DFT results

Sc4HfTaCo6 (I4/mmm) | r2SCAN+rVV10 | magnetic moment: 0.28 μB per atom
CaMnS2O8 (No. 12) | r2SCAN+SOC | magnetic moment: 0.42 μB per atom
YTiAg4 (No. 65) | r2SCAN+SOC | magnetic moment: 0.20 μB per atom
LiRuF6 (No. 149), +1.2% equibiaxial strain in (0001) | r²SCAN | magnetic moment: 0.38 μB per atom
vanadium dichloride (No. 12), +3% shear, axes [010] and [001] | HSE06+D3(BJ) | magnetic moment: 0.00 μB per atom
VSeTe (No. 156) | LDA | magnetic moment: 0.34 μB per atom
β1-Mg3Nd | HSE06 (remark: doubtful: the run may have ended in a false, metastable or unconverged electronic or spin state) | magnetic moment: 0.99 μB per atom
RuNO2F6 (No. 65) | optPBE-vdW | magnetic moment: 0.30 μB per atom
MnPdNi2 (No. 123) | PBEsol | magnetic moment: 1.18 μB per atom
Ti3Cu2Zn (No. 123) | LAK | magnetic moment: 0.42 μB per atom
FeCuAl (P4/nmm) | SCAN | magnetic moment: 0.76 μB per atom
V2Co3Al (No. 123) | HSE06 | magnetic moment: 0.71 μB per atom
Fe8Ga2AlZn (No. 2) | r2SCAN+rVV10 | magnetic moment: 1.61 μB per atom
VCrO2 (No. 166) | AM05 (remark: not the ground state) | magnetic moment: 0.80 μB per atom
AlNiP (No. 194), cell parameters taken from MgNiP | LDA | magnetic moment: 0.00 μB per atom
MgNbCo2 (No. 123) | HSEsol | magnetic moment: 0.50 μB per atom
L21 MnCo2Al, +1.6% equibiaxial strain in (001) | r²SCAN | magnetic moment: 1.05 μB per atom; vs measured: unstrained MnCo2Al (Fm-3m): saturation moment per atom 1.002 μB (polycrystal, 4.2 K, magnetisation at 70 kOe)
Mn2PtGe (P4/mmm), -2.4% uniaxial strain along [100] | HSE06 | magnetic moment: 2.14 μB per atom
L10 iron platinum, pressurized to 3 GPa | LDA | magnetic moment: 1.53 μB per atom; vs measured: FePt (P4/mmm) at ambient pressure: net moment 1.7 μB/atom
ScNiF6 (No. 148) | r²SCAN | magnetic moment: 0.38 μB per atom
CdMn2SnO6 (No. 146) | mBEEF | magnetic moment: 0.80 μB per atom
Mn2CoGe (No. 216) | MS-PBEl | magnetic moment: 2.00 μB per atom; vs measured: saturation moment per atom 0.7475 μB (polycrystal, 5 K, SQUID)
IrNiCu (P3m1), on the lattice of CoNiCu | optB88-vdW | magnetic moment: 0.18 μB per atom
CaNi4O8 (No. 166) | LDA | magnetic moment: 0.13 μB per atom